First-principles data

Task: estimate the PET-MAD-S 1.6 (machine-learned potential) result for Na3HF2 (C2/m).
Answer: mean atomic volume 12.5 Å³/atom

Q: What does PBE give for AgCdSb (F-43m)?
A: The mean atomic volume is 24.9 Å³/atom.

Q: What does SevenNet-0 (machine-learned potential) give for CaMg2Sb2 (P-3m1)?
A: The mean atomic volume is 28.9 Å³/atom.
As measured, it has a volume of 28.51 Å³/atom (diffraction).

Q: What does rev-vdW-DF2 give for AuTlI4 (P2_1/c)?
A: The mean atomic volume is 39.8 Å³/atom.

Q: What does PBE give for Ge7C (P-43m)?
A: The mean atomic volume is 20.6 Å³/atom.

Q: What does PBE give for BeGeP2 (Cm)?
A: The mean atomic volume is 17.9 Å³/atom.

Task: estimate the PBE result for RuCuAl4 (P4/nmm).
Answer: mean atomic volume 16.6 Å³/atom

Q: What does optB88-vdW give for ordered NiGe0.5Si0.5 (Pmn2_1)?
A: The mean atomic volume is 13.2 Å³/atom.

Q: What does PBE give for ScGa2AlO6 (R3)?
A: The mean atomic volume is 10.2 Å³/atom.

Q: What does r²SCAN+D3(BJ) give for rhombohedral Sb (R-3m)?
A: The mean atomic volume is 30.5 Å³/atom.
Experiment gives it a volume of 29.99 Å³/atom (78 K, diffraction).

Task: estimate the PBEsol+U result for TiO2 (P3_221).
Answer: mean atomic volume 20.3 Å³/atom
Experiment gives TiO2 (P42/mnm) a volume of 10.40 Å³/atom (diffraction).

Task: estimate the Stillinger-Weber (force field) result for CdHgZnTe3 (P3m1).
Answer: mean atomic volume 31.9 Å³/atom

Task: estimate the PBE result for rock-salt LiI.
Answer: mean atomic volume 27.2 Å³/atom
Measurements on it find a volume of 27.00 Å³/atom (diffraction).

Task: estimate the MACE-MPA-0 (machine-learned potential) result for PdNiSi4 (R-3m) (remark: doubtful: it relaxed to a cell whose proportions differ from the given one's by over 8%).
Answer: mean atomic volume 14.9 Å³/atom

Q: What does r2SCAN give for CaFCl (P6_3/mmc)?
A: The mean atomic volume is 18.1 Å³/atom.
In the lab, CaFCl (P4/nmm) shows a volume of 17.23 Å³/atom (diffraction).

Task: estimate the MACE-MPA-0 (machine-learned potential) result for ordered CdTe0.75Se0.25 (P-43m).
Answer: mean atomic volume 35.0 Å³/atom

Q: What does PET-MAD-S 1.6 (machine-learned potential) give for CaZnSnSe4 (Aem2)?
A: The mean atomic volume is 28.3 Å³/atom.

Task: estimate the SevenNet-0 (machine-learned potential) result for ordered Sc0.25In0.25Al0.5N (P2/m).
Answer: mean atomic volume 10.3 Å³/atom

Task: estimate the PET-OMat-S (machine-learned potential) result for Al2InGaSb4 (P-42m).
Answer: mean atomic volume 31.7 Å³/atom

Task: estimate the PET-MAD-S 1.6+D3(BJ) (machine-learned potential) result for ordered In0.25Ga0.75Sb (P-43m).
Answer: mean atomic volume 29.9 Å³/atom

Task: estimate the r2SCAN result for pyrite-type PdSe2.
Answer: mean atomic volume 20.2 Å³/atom
Experimentally, PdSe2 (Pbca) has a volume of 21.20 Å³/atom (diffraction).

Task: estimate the PET-OMAD-S (machine-learned potential) result for beta-Ga2O3 (C2/m).
Answer: mean atomic volume 10.6 Å³/atom
Experiment gives Ga2O3 (C2/m) a volume of 10.44 Å³/atom (273 K, diffraction).

Q: What does PBEsol give for zabuyelite (Li2CO3) (C2/c)?
A: The mean atomic volume is 9.7 Å³/atom.
Measurements on it find a volume of 9.88 Å³/atom (diffraction).

Q: What does PBE give for ordered In0.25Ga0.75P (Cm)?
A: The mean atomic volume is 22.2 Å³/atom.

Task: estimate the MEAM (force field) result for body-centered cubic Li.
Answer: mean atomic volume 22.0 Å³/atom
In the lab, Li (Im-3m) shows a volume of 21.61 Å³/atom (293 K, diffraction).

Q: What does MACE-MPA-0 (machine-learned potential) give for ordered Ba1.5Sr0.5InTaO6 (I4mm)?
A: The mean atomic volume is 14.8 Å³/atom.

Task: estimate the SevenNet-l3i5 (machine-learned potential) result for fluorite CeO2.
Answer: mean atomic volume 13.6 Å³/atom
In the lab, CeO2 (Fm-3m) shows a volume of 13.18 Å³/atom (298 K, diffraction).

Task: estimate the rigid-ion Morse (force field) result for Sr2TiSnO6 (P4mm) (remark: doubtful).
Answer: mean atomic volume 12.8 Å³/atom

Q: What does PBEsol give for AuAgIn (F-43m)?
A: The mean atomic volume is 21.6 Å³/atom.

Task: estimate the SevenNet-0 (machine-learned potential) result for ordered Ba3Si0.5Ge0.5I2 (Fdd2).
Answer: mean atomic volume 45.7 Å³/atom

Task: estimate the CHGNet 0.3.0 (machine-learned potential) result for rock-salt ScN (Fm-3m).
Answer: mean atomic volume 11.6 Å³/atom
As measured, ScN (Fm-3m) has a volume of 11.39 Å³/atom (diffraction).

Q: What does PBEsol give for TaZrCu (I4mm)?
A: The mean atomic volume is 16.9 Å³/atom.